Calculated properties

HSE06+D3(BJ) predicts that a Pb substitutional on As (site 2 of 2) in alpha-As2Se3 (substitution level 1/16) has a calculated width of the largest electronic gap close to EF of 1.598 eV and a calculated HOMO-LUMO gap of 0.000 eV. In experiments on As2Se3 (P21/c), the band gap is 1.99 eV (an indirect gap, at 10 K, by electroabsorption, on a single crystal).
r2SCAN predicts that a Pt substitutional on Cu in chalcopyrite CuBSe2 (substitution level 1/10) has a calculated width of the largest electronic gap close to EF of 0.965 eV and a calculated HOMO-LUMO gap of 0.000 eV.